Computed values

L12 Fe3Ge was studied in MVS, where its DOS within ~0.2 eV of EF equals 0.380 states/eV per atom, its mean magnitude of the group velocity on the Fermi surface equals 5.388 10⁵ m/s, its spin polarisation in the vicinity of the Fermi level equals -1.70 % and its highest spin moment of any atom equals 2.698 μ_B. Measurements on it find an ordered moment of 2.2 μB (for Fe, by magnetisation measurements).

trigonal SnVS2Se2 [P-3m1] was studied in rMS-RPBEl, where its DOS within ~0.2 eV of EF equals 0.298 states/eV per atom, its spin polarisation in the vicinity of the Fermi level equals 82.53 % and its highest spin moment of any atom equals 1.443 μ_B.

Within BLYP, trigonal Nb2Mo2CN3 [P3m1] (+1.2% axial strain in the [0001] direction) is found to have a DOS within ~0.2 eV of EF of 0.398 states/eV per atom.

tetragonal MoCo2Pt [P4/mmm] was studied in optB86b-vdW+SOC, where its DOS within ~0.2 eV of EF equals 1.315 states/eV per atom, its highest spin moment of any atom equals 0.209 μ_B and its maximum on-site orbital magnetic moment (absolute value) equals 0.011 μ_B.

Within r²SCAN-L, PdNiCuSn [Pmmm] is found to have a DOS within ~0.2 eV of EF of 0.446 states/eV per atom and a mean magnitude of the group velocity on the Fermi surface of 5.797 10⁵ m/s.

Within vdW-DF3-opt1, Al5SiTe4 [I4/m] (on the lattice of Sc5SiTe4) is found to have a DOS within ~0.2 eV of EF of 0.299 states/eV per atom.

cubic TaW2 [Fd-3m] was studied in r2SCAN, where its DOS within ~0.2 eV of EF equals 0.767 states/eV per atom, its isotropic shear modulus μ (Hill approximation) equals 93.09 GPa, its E_VRH equals 250.5 GPa, its elastic constant C11 equals 362.6 GPa, its elastic constant C12 equals 223.8 GPa and its elastic constant C44 equals 113.3 GPa.

Within PBEsol, Fe6GeSn [P4/mmm] is found to have a DOS within ~0.2 eV of EF of 0.820 states/eV per atom, a spin polarisation in the vicinity of the Fermi level of -28.27 %, a highest spin moment of any atom of 2.598 μ_B, an E_MAE (easy axis > 0) of -0.013 meV/atom, a Ku of -0.173 MJ/m³ and an orbital moment of the most magnetic element of 0.044 μ_B.

Within HSE06, rhombohedral Ti2GaN [R-3m] is found to have a DOS within ~0.2 eV of EF of 0.294 states/eV per atom, a mean magnitude of the group velocity on the Fermi surface of 4.350 10⁵ m/s, an isotropic shear modulus μ (Hill approximation) of 115.3 GPa, an E_VRH of 283.6 GPa, an elastic constant C11 of 359.9 GPa and an elastic constant C12 of 78.55 GPa.

Within WC, tetragonal HfZrAg [I4mm] is found to have a DOS within ~0.2 eV of EF of 0.520 states/eV per atom and a mean magnitude of the group velocity on the Fermi surface of 4.300 10⁵ m/s.

Hf2ZnAl [Pmmm] was studied in PBEsol, where its DOS within ~0.2 eV of EF equals 0.694 states/eV per atom and its mean magnitude of the group velocity on the Fermi surface equals 3.549 10⁵ m/s.

monoclinic Ga4NAs3 [Cm] (P = 2.5 GPa) was studied in LDA, where its DOS within ~0.2 eV of EF equals 0.052 states/eV per atom.

orthorhombic Mo3Nb [Cmcm] was studied in MS-B86bl (remark: doubtful), where its DOS within ~0.2 eV of EF equals 0.464 states/eV per atom.

trigonal Zr2N2Te [P-3m1] was studied in r2SCAN, where its DOS within ~0.2 eV of EF equals 0.109 states/eV per atom and its energy relative to the P63/mmc phase equals 5.64 meV/atom.

Within GW (G0W0 from PBEsol), cubic TiIr2Al [Fm-3m] is found to have a DOS within ~0.2 eV of EF of 1.080 states/eV per atom and a mean magnitude of the group velocity on the Fermi surface of 2.611 10⁵ m/s.

tetragonal Co8Pt [I4/mmm] was studied in r²SCAN+rVV10, where its DOS within ~0.2 eV of EF equals 0.754 states/eV per atom, its spin polarisation in the vicinity of the Fermi level equals -66.23 % and its highest spin moment of any atom equals 1.973 μ_B.

Within optPBE-vdW, Pt3Ni4Sn [C2/m] is found to have a DOS within ~0.2 eV of EF of 1.321 states/eV per atom.

Within LDA, tetragonal Pb2CaNAs [P4/mmm] is found to have a DOS within ~0.2 eV of EF of 0.391 states/eV per atom.

Within r²SCAN-L, cubic MgLa3Mn [Pm-3m] is found to have a DOS within ~0.2 eV of EF of 1.330 states/eV per atom.

tetragonal Pt5ZnP [P4/mmm] was studied in LDA, where its DOS within ~0.2 eV of EF equals 0.463 states/eV per atom.

Within r2SCAN, hexagonal LaRu3B2 [P6/mmm] is found to have a DOS within ~0.2 eV of EF of 0.664 states/eV per atom.

Within r2SCAN, A15 Mo3Al [Pm-3n] (-1% axial strain in the [111] direction) is found to have a DOS within ~0.2 eV of EF of 0.440 states/eV per atom, a strain energy per atom of 1.455 meV/atom and a uniaxial tensile stress (negative in compression) of -2.931 GPa.

hexagonal YFe [P6_3/mmc] was studied in PBEsol, where its DOS within ~0.2 eV of EF equals 1.074 states/eV per atom and its mean magnitude of the group velocity on the Fermi surface equals 2.840 10⁵ m/s.

rhombohedral RhNi3Ag4 [R3m] was studied in PBEsol, where its DOS within ~0.2 eV of EF equals 1.133 states/eV per atom, its spin polarisation in the vicinity of the Fermi level equals -48.20 % and its highest spin moment of any atom equals 0.614 μ_B.